MACE-MPA-0 (machine-learned potential) run on Pt4PdNi3Si8 in Pm, no. 6, biaxial ε_∥ = -2.4%, (001) plane finished: energy relative to the unstrained cell = 12.40 meV/atom, mean in-plane stress, positive in tension = -6.034 GPa
HSE06@PBE run on Ba2PCl in R-3m, no. 166, ε_biax = +3% in the (10-10) plane, all other strains zero finished: calculated smallest direct gap = 1.950 eV
PBE+D3(BJ) run on WMoS2Te2 in P3m1, no. 156, biaxial ε_∥ = -3%, (0001) plane finished: lattice constant a = 3.214 Å, lattice constant c = 26.12 Å, density = 8.516 g/cm³, mean distance to the nearest neighbour = 2.526 Å, shortest distance from S to its first shell of neighbours = 2.393 Å, longest distance from S to its first shell of neighbours = 2.420 Å
DFT-PBEsol run on Co2MoAl in Fm-3m finished: density of states within about 0.2 eV of the Fermi level = 1.029 states/eV per atom, mean Fermi velocity = 2.207 10⁵ m/s, spin polarisation near the Fermi level = 1.81 %, largest spin moment on one atom = 1.055 μB, Drude plasma energy (mean over directions) = 4.231 eV, resistivity times mean free path, ρλ (mean over directions) = 8.493 10⁻¹⁶ Ω m²
DFT-PBEsol run on Au3Ag3Sb2 in P-6m2, no. 187 finished: density = 12.78 g/cm³, mean distance to the nearest neighbour = 2.941 Å, lattice constant a = 6.007 Å, lattice constant c = 4.816 Å, mean distance from the Sb site to its 12 nearest neighbours = 2.999 Å
rev-vdW-DF2 run on Ge2SSe in Pmn2_1, no. 31 finished: formation energy = -0.32 eV per atom
DFT-PBE run on SiGe7 in Pmm2, no. 25, biaxial ε_∥ = +1%, (001) plane finished: energy relative to the unstrained cell = 2.186 meV/atom, mean in-plane stress, positive in tension = 1.476 GPa
PET-OMat-S (machine-learned potential) run on MnVP2 in P-3m1 finished: volume = 12.8 Å³ per atom
DFT-PBEsol run on BaAl2TiO6 in P4/mmm, no. 123 finished: volume = 10.3 Å³ per atom
DFT-PBE run on Fe4Ni8As5 in C2/m, no. 12 finished: volume = 12.4 Å³ per atom
PET-OMAD-S+D3(BJ) (machine-learned potential) run on Zn3STe2 in P3m1, no. 156 finished: volume = 24.1 Å³ per atom
RPBE run on NaSbF6 in Fm-3m, no. 225, uniaxial strain ∥ [110]: -0.8% finished: calculated band gap = 4.90 eV
DFT-r2SCAN run on CaZrPd4P4 in C2/m, no. 12, ε_biax = +1% in the (100) plane, all other strains zero finished: mean distance to the nearest neighbour = 2.446 Å, shortest distance from Ca to its first shell of neighbours = 3.120 Å, longest distance from Ca to its first shell of neighbours = 3.250 Å
HSE06@PBE run on K2TaSbO6 in P4/mmm, no. 123 finished: calculated band gap = 2.29 eV
r²SCAN+rVV10 run on LiYPCl in R3m, no. 160, biaxial ε_∥ = +2.25%, (0001) plane finished: volume = 22.7 Å³ per atom
DFT-HSE06 run on InGaN2 in P-4m2, no. 115 finished: calculated smallest direct gap = 1.547 eV; vs observed: In0.5Ga0.5N (alloy, wurtzite, P63mc): band gap 1.75 eV (film, 295 K, optical absorption)